| formula | space group | case | theory | result | lab value |
|---|---|---|---|---|---|
| CuInF2Cl2 | P4mm, #99 | - | DFT (PBE) | calculated bandgap 0.00 eV | - |
| RbSO2F | P21/m, #11 | under biaxial strain of -1% in the (001) plane | DFT (PBEsol) | longest S–X distance (X = first-shell neighbor) 1.476 angstrom; (001) out-of-plane strain 0.494 % | - |
| SnSiGe2O8 | P-1, #2 | under biaxial strain of +1% in the (001) plane | DFT (PBE) | electron effective mass m* 0.23 mₑ | - |
| LaBaNaTeO6 | F-43m, #216 | - | DFT (PBE) | electron effective mass m* 2.91 mₑ | - |
| TaScSe2Te2 | P3m1, #156 | keeping the ScTaS2Te2 lattice | PBE+D3(BJ) | density of electronic states g(E) within roughly 0.2 eV on either side of the Fermi level 0.653 states/eV per atom | - |
| PbHgBaSe3 | P-6, #174 | - | DFT (PBEsol) | electron effective mass m* 0.63 mₑ | - |
| WNb3O8 | Cmmm, #65 | under biaxial strain of -2% in the (010) plane | DFT-LDA | density of electronic states g(E) within roughly 0.4 eV on either side of the Fermi level 0.432 states/eV per atom | - |
| RuNiBi2 | P-3m1 | - | RPBE | calculated bandgap 0.00 eV | - |
| Na2TaNbO6 | P4/mmm | - | r2SCAN meta-GGA | calculated lowest direct bandgap 2.291 eV | - |
| NbMoN2 | P-6m2, #187 | - | DFT (PBE) | minimum optical phonon frequency ω_min at the Γ point (imaginary modes negative) 150.7 cm-1 | - |
| Mo2Ti2SeTe7 | P3m1, #156 | - | DFT (PBE) | density of electronic states g(E) within roughly 0.4 eV on either side of the Fermi level 0.459 states/eV per atom | - |
| HgCu4Zr4Ge | Cmmm, #65 | - | SevenNet-0 (machine-learned potential) | cell volume per atom 17.3 Å³ per atom | - |
| GeSi11 | P3m1 | - | DFT (PBEsol) | cell parameter a 3.855 angstrom; length of lattice vector c 18.88 angstrom; crystallographic density Dx 2.608 g/cm^3; mean distance to the closest neighbouring atom 2.354 angstrom | - |
| Pb4SSe3 | P4/mmm, #123 | under uniaxial strain of -1.5% in the [001] direction | r2SCAN meta-GGA | minimum optical phonon frequency ω_min at the Γ point (imaginary modes negative) -42.66 cm-1 | - |
| Ti6C5 | C2/m, #12 | keeping the Hf6C5 lattice | DFT (PBEsol) | calculated bandgap 0.00 eV | - |
| V2Hf2Si3Ge | Pm, #6 | - | PET-MAD-S 1.6 (machine-learned potential) | minimum optical phonon frequency ω_min at the Γ point (imaginary modes negative) 118.2 cm-1 | - |
| AlGaSc2O6 | Cm, #8 | under uniaxial strain of -1% in the [010] direction | r2SCAN meta-GGA | cell volume per atom 10.9 Å³ per atom | - |
| MoW3S4Te4 | Pm, #6 | under uniaxial strain of +2% in the [010] direction | DFT-LDA | density of electronic states g(E) within roughly 0.4 eV on either side of the Fermi level 0.321 states/eV per atom; E_strain 4.120 meV/atom; uniaxial stress (tension positive) 2.901 GPa | - |
| MnCdCl4 | - | free-standing 2D crystal, uniaxial ΔL/L0 = -2% along the in-plane direction orthogonal to a shortest lattice vector | DFT (PBE) | largest local magnetic moment (spin contribution) 4.457 Bohr magnetons; E_strain 1.399 meV/atom; uniaxial stress (tension positive) -0.558 N/m | - |
| GaBiPSb | Pmm2, #25 | - | PET-OMAD-S (machine-learned potential) | cell volume per atom 27.0 Å³ per atom | - |
| Al4SbAs3 | P-43m, #215 | under biaxial strain of -0.75% in the (001) plane | LDA+SOC | calculated lowest direct bandgap 0.470 eV | - |
| Au3In | Pmmn | +2.4% uniaxial strain along [100] | DFT (PBEsol) | density of electronic states g(E) within roughly 0.2 eV on either side of the Fermi level 0.314 states/eV per atom; E_strain 1.724 meV/atom; uniaxial stress (tension positive) 1.576 GPa | - |
| ilmenite FeTiO3 | - | - | MACE-MPA-0 (machine-learned potential) | cell volume per atom 11.1 Å³ per atom | volume = 10.53 Å³/atom (diffraction) |
| Mn2Ta Laves phase | - | under biaxial strain of -1.6% in the (0001) plane | CHGNet 0.3.0 (machine-learned potential) | E_strain 2.834 meV/atom; mean in-plane stress σ∥ (positive = tensile) -2.437 GPa | - |